Calculated properties

Measurements on KAuS5 (Ibam) find a = 8.293, b = 10.746, c = 15.449 Å (diffraction, on the paper's own axes).
Task: estimate the DFT-PBE result for KAuS5 (Ibam, No. 72).
Answer: lattice parameter a 8.974 Å, length of lattice vector b 11.03 Å, c 15.72 Å, D_calc 3.384 g/cm^3 and mean NN distance 2.304 Å